Calculations on CdI2-type HfSe₂ (-1% uniaxial strain along [11-20]) with PBE+D3(BJ) yield an atomic volume of 24 Å3/atom.

Calculations on orthorhombic MnFe₂Co₂ (Fmmm) (+1.5% biaxial strain in the (001) plane) with MEAM (force field) (remark: doubtful: it relaxed to a cell whose proportions differ from the given one's by over 8%) yield an atomic volume of 12 Å3/atom.

With PBEsol, we obtain for monoclinic CdCu₃O₄ (Pm) an atomic volume of 12 Å3/atom.

With MACE-MPA-0+D3(BJ) (machine-learned potential), we obtain for cubic Cu₃NbO₄ (P4̄3m) (remark: without LO-TO splitting) a highest optical phonon frequency at Γ of 690 cm⁻¹.

With r2SCAN+rVV10, we obtain for trigonal HfMoSe₃Te (P3m1) a length of lattice vector a of 3.511 angstrom, a c lattice constant of 13.44 angstrom, a ρ of 7.396 g/cm3 and a ⟨dNN⟩ of 2.639 angstrom.

Calculations on trigonal CuAl₂ (P3̄m1) with PBE yield an atomic volume of 15 Å3/atom. When CuAl2 (I4/mcm) is measured, the volume is 14.96 Å³/atom (diffraction).

Calculations on hcp Cd (P63/mmc) with MACE-MPA-0 (machine-learned potential) yield an atomic volume of 23 Å3/atom. Experimentally, it has a volume of 21.59 Å³/atom (diffraction).

Calculations on CuAu-I-type GaSb₀.₅As₀.₅ with SevenNet-l3i5 (machine-learned potential) yield an atomic volume of 27 Å3/atom.